Computed values

## CdHgAsI (R3m), (11-20) surface, 6.9 Å film
PET-OMAD-S (machine-learned potential) results
γ_surf: 0.19 J m⁻²

## hexagonal BiLi₃ (P6₃/mmc, #194), neutral missing Bi atom, supercell of 24 atoms, under lithium-rich conditions
PBEsol+D3(BJ) results
defect formation enthalpy ΔHf: 0.89 eV

## trigonal Zn₂MgO₃ (P3m1, #156)
PBE0 results
calculated largest energy gap near the Fermi level: 3.635 eV
calculated energy gap between occupied and unoccupied states: 3.635 eV
observed: Zn2MgO3 (alloy, P63mc): band gap 3.99 eV (film, optical transmission)

## matlockite-type BaFCl (P4/nmm, #129), (100) surface plane, slab thickness = 11.1 Å
PBE results
conduction band minimum below the vacuum level: 1.19 eV

## rhombohedral GeCr₂SiTe₆ (R3, #146), neutral missing Cr atom (site 1 of 2), 30 atoms per supercell
rVV10 results
average outward breathing displacement of the defect's nearest neighbours: 0.098 Å
largest displacement of a host atom: 0.156 Å

## rock-salt LaSe (Fm3̄m, #225), (110) surface plane, slab thickness = 6.3 Å
PBE results
density of states within about 0.2 eV of the Fermi energy: 0.523 states/eV per atom

## orthorhombic PtZrSi₂ (Pmn2₁, #31), (100) surface plane, slab thickness = 8.1 Å
r²SCAN results
density of states within about 0.2 eV of the Fermi energy: 0.345 states/eV per atom

## rhombohedral ZnSiN₂ (R3m, #160)
PBEsol results
lowest zone-centre optic mode frequency (negative when imaginary): 163.5 cm⁻¹

## BeSiCS, two-dimensional crystal
HSE03 results
remark: doubtful
conduction band minimum below the vacuum level: 4.31 eV

## rutile IrO₂, O-site F, 1 of 16 replaced
rev-vdW-DF2 results
density of states within about 0.4 eV of the Fermi energy: 0.459 states/eV per atom

## CoFe (Cmmm), (100) surface, 4.2 Å film
r²SCAN results
net magnetic moment μ: 2.43 μB/atom

## tetragonal Al₄GaP₅ (I4̄, #82)
GFN1-xTB (tight binding) results
arithmetic mean of the Voigt and Reuss shear moduli: 36.21 GPa
E_Hill: 91.40 GPa
elastic stiffness c11: 105.5 GPa
elastic stiffness c12: 39.91 GPa
elastic stiffness c13: 47.09 GPa
elastic stiffness c33: 97.23 GPa